Task: estimate the DFT-r2SCAN result for Nb4MnRu (Pmma).
Answer: ρ 9.129 g cm⁻³, mean NN distance 2.687 Å, unit-cell parameter a 4.506 Å, b-axis lattice constant 3.150 Å and c 13.52 Å

Q: What does DFT-PBEsol give for Ag2GaBSe4 (Aem2)?
A: The ρ is 5.869 g cm⁻³, the mean NN distance is 2.229 Å, the unit-cell parameter a is 8.155 Å, the b-axis lattice constant is 8.051 Å and the c is 10.55 Å.

Q: What does DFT-r2SCAN give for HfV2N (Cmc2_1)?
A: The ρ is 9.212 g cm⁻³, the mean NN distance is 1.999 Å, the unit-cell parameter a is 3.097 Å, the b-axis lattice constant is 14.08 Å, the c is 4.867 Å and the average first-shell bond length around the V site is 1.989 Å.

Q: What does DFT-r2SCAN give for Mg3YLu2Co2Au (Amm2)?
A: The ρ is 7.679 g cm⁻³, the mean NN distance is 2.767 Å, the unit-cell parameter a is 3.967 Å, the b-axis lattice constant is 12.51 Å, the c is 7.203 Å and the average nearest-neighbor distance at the 9-coordinate Co site is 2.868 Å.

Q: What does DFT-PBEsol give for Ag3TiF7 (Cm)?
A: The ρ is 5.313 g cm⁻³, the mean NN distance is 1.987 Å, the unit-cell parameter a is 8.704 Å, the b-axis lattice constant is 7.143 Å, the c is 6.009 Å and the lattice angle β of the conventional cell is 122.4 deg.

Q: What does DFT-r2SCAN give for Pb3GeO (Pm-3m)?
A: The ρ is 9.568 g cm⁻³, the mean NN distance is 2.695 Å, the unit-cell parameter a is 4.977 Å and the average nearest-neighbor distance at the 2-coordinate Pb site is 2.488 Å.

Q: What does DFT-PBEsol give for FePd8 (I4/mmm)?
A: The ρ is 11.72 g cm⁻³, the mean NN distance is 2.686 Å, the unit-cell parameter a is 8.186 Å, the c is 3.836 Å and the average nearest-neighbor distance at the 12-coordinate Pd site is 2.727 Å.

Task: estimate the DFT-r2SCAN result for Nb3Sb (Pm-3n) (-1% uniaxial strain along [001]).
Answer: ρ 9.095 g cm⁻³, mean NN distance 2.705 Å, minimum first-shell distance around Sb 2.930 Å, largest Sb–ligand distance in the first coordination shell 2.956 Å and average Poisson strain 0.233 %
Measurements on unstrained Nb3Sb (β-W, Pm-3n) find a density of 9.126 g/cm³.

Task: estimate the DFT-r2SCAN result for Ti4Ir2Si3Ge (Amm2).
Answer: ρ 8.215 g cm⁻³, mean NN distance 2.461 Å, unit-cell parameter a 3.919 Å, b-axis lattice constant 8.729 Å, c 8.660 Å and average nearest-neighbor distance at the 4-coordinate Ir site 2.384 Å

Task: estimate the DFT-PBEsol result for EuFe5 (P6/mmm).
Answer: ρ 8.690 g cm⁻³, mean NN distance 2.482 Å, unit-cell parameter a 4.962 Å, c 3.863 Å and average first-shell bond length around the Fe site 2.430 Å

Task: estimate the DFT-PBEsol result for FeCo3Si2 (Cm) (ordering with Cm symmetry, 38% of pairs unlike).
Answer: ρ 7.634 g cm⁻³, mean NN distance 2.317 Å, unit-cell parameter a 11.54 Å, b-axis lattice constant 3.790 Å, c 6.879 Å and lattice angle β of the conventional cell 123.3 deg

Q: What does DFT-r2SCAN give for Sr3Ta2HfO9 (P-3m1)?
A: The ρ is 7.840 g cm⁻³, the mean NN distance is 2.185 Å, the unit-cell parameter a is 5.746 Å, the c is 7.017 Å and the average nearest-neighbor distance at the 6-coordinate Hf site is 2.065 Å.

Task: estimate the DFT-r2SCAN result for V4RhPt (F-43m).
Answer: ρ 10.39 g cm⁻³, mean NN distance 2.554 Å, unit-cell parameter a 6.844 Å and average nearest-neighbor distance at the 6-coordinate V site 2.420 Å

Task: estimate the DFT-r2SCAN result for MoCr3Al2C2 (P3m1).
Answer: ρ 5.952 g cm⁻³, mean NN distance 2.150 Å, unit-cell parameter a 2.874 Å, c 12.87 Å and average nearest-neighbor distance at the 3-coordinate Mo site 2.106 Å

Q: What does DFT-r2SCAN give for Mg2AgO6Cl (R3)?
A: The ρ is 3.732 g cm⁻³, the mean NN distance is 1.773 Å, the unit-cell parameter a is 5.317 Å, the c is 15.70 Å and the average nearest-neighbor distance at the 6-coordinate Cl site is 2.173 Å.

Q: What does DFT-r2SCAN give for MgTa4InC2 (P-6m2)?
A: The ρ is 11.80 g cm⁻³, the mean NN distance is 2.394 Å, the unit-cell parameter a is 3.131 Å, the c is 14.70 Å and the average nearest-neighbor distance at the 3-coordinate Ta site is 2.178 Å.

Task: estimate the DFT-HSE06 result for cubic KTaO3 ((110) in-plane biaxial strain of -2%).
Answer: ρ 7.211 g cm⁻³, mean NN distance 2.129 Å, minimum first-shell distance around Ta 1.954 Å, largest Ta–ligand distance in the first coordination shell 1.988 Å and strain along the (110) plane normal 1.337 %
Experiment gives unstrained KTaO3 (perovskite type, Pm-3m) a density of 7.013 g/cm³ (X-ray cell volume).

Task: estimate the DFT-r2SCAN result for IrCu3Al3 (R3m).
Answer: ρ 8.199 g cm⁻³, mean NN distance 2.571 Å, unit-cell parameter a 2.765 Å, c 42.57 Å and average nearest-neighbor distance at the 12-coordinate Ir site 2.681 Å

Q: What does DFT-PBEsol give for MoPt3 (Pm-3m) ((001) in-plane biaxial strain of +1.5%)?
A: The ρ is 18.52 g cm⁻³, the mean NN distance is 2.771 Å, the minimum first-shell distance around Pt is 2.771 Å, the largest Pt–ligand distance in the first coordination shell is 2.815 Å and the strain along the (001) plane normal is -1.734 %.

Task: estimate the DFT-r2SCAN result for ferberite (FeWO4) (P2/c).
Answer: ρ 7.646 g cm⁻³, mean NN distance 1.894 Å, unit-cell parameter a 4.679 Å, b-axis lattice constant 5.686 Å, c 4.958 Å and lattice angle β of the conventional cell 90.19 deg
In experiments on it, the density is 7.5 g/cm³ (ferberite, natural mineral) and a = 4.725, b = 5.696, c = 4.95 Å (neutron powder diffraction, on the paper's own axes).

Q: What does DFT-HSE06 give for Ac2SeH4 (R-3m)?
A: The ρ is 7.417 g cm⁻³, the mean NN distance is 2.573 Å, the unit-cell parameter a is 4.217 Å, the c is 23.43 Å and the average nearest-neighbor distance at the 14-coordinate Se site is 3.273 Å.

Task: estimate the DFT-r2SCAN result for CsBS2 (Immm).
Answer: ρ 3.269 g cm⁻³, mean NN distance 2.312 Å, unit-cell parameter a 5.222 Å, b-axis lattice constant 7.069 Å, c 11.44 Å and average nearest-neighbor distance at the 4-coordinate B site 1.938 Å

Q: What does DFT-PBEsol give for Ag3Mn3VS8 (R-3m)?
A: The ρ is 5.183 g cm⁻³, the mean NN distance is 2.438 Å, the unit-cell parameter a is 6.790 Å, the c is 19.16 Å and the average first-shell bond length around the S site is 2.513 Å.

Task: estimate the DFT-PBEsol result for VGa4 (Im-3m).
Answer: ρ 5.800 g cm⁻³, mean NN distance 2.484 Å, unit-cell parameter a 5.737 Å and average nearest-neighbor distance at the 8-coordinate V site 2.484 Å